Computed values

r2SCAN and r2SCAN+rVV10 run on ZnC6H2O4N2·2H2O [P-1] finished: static permittivity = 4.8
r2SCAN and r2SCAN+rVV10 run on TeSe2 [P2_1] finished: highest polar longitudinal frequency = 227 cm-1
r2SCAN+rVV10 and HSE06 run on Na6MnSe4 [P6_3mc] finished: largest shear thickness coupling k2 = 5.1 %, largest clamped film e31f = 0.31 C/m², largest harvesting figure = 1.3 GPa
PBEsol + SOC run on HfRh3Zn2 [P-3m1] finished: resistivity at 300 K (a) = 10 μΩ cm, resistivity at 300 K (c) = 14 μΩ cm
r2SCAN+U and HSE06 run on KNiPO4 [Pna2_1] finished: strongest infrared line = 1053 cm-1, strongest infrared line's intensity = 882 km/mol, total infrared intensity = 3681 km/mol, highest polar longitudinal frequency = 1143 cm-1
DFT (r2SCAN) run on alpha-Zn2V2O7 finished: electron Frohlich coupling = 3.89, electron polaron binding = 279 meV, hole Frohlich coupling = 3.33, hole polaron binding = 239 meV, mean longitudinal polar phonon = 69 meV
r2SCAN+rVV10 run on Tl2TeS3 [Pnma] finished: calculated least direct gap with spin-orbit coupling = 1.39 eV [measured: smallest direct gap = 1.61 eV (UV/Vis/NIR absorption)]
r2SCAN+rVV10 run on FeC6H2O4N2·2H2O [P-1] finished: isochoric specific heat at 298 K = 0.931 J/(g K)
hybrid DFT (HSE06) run on Mg2ZnTeO6 [R3] finished: electronic permittivity = 3.45, refractive index = 1.86, birefringence = 0.006, reflectance below the gap = 0.090, electronic polarisability = 11.5 Å³ per formula unit
r2SCAN+rVV10 run on Bi2GeSe4 [R3m] (remark: without LO-TO splitting) finished: top optical phonon = 202 cm⁻¹
DFT (r2SCAN) run on Cs2SnAs2O6 [P-3m1], 300 K finished: median free path (heat carriers) = 8.0 nm, median speed (heat carriers) = 2.2 km/s, median lifetime (heat carriers) = 3.2 ps
DFT (r2SCAN) run on BaMn2P2 [I4/mmm], 600 K finished: lattice thermal conductivity (a) = 3.1 W/(m K), lattice thermal conductivity (b) = 3.1 W/(m K), lattice thermal conductivity (c) = 1.6 W/(m K)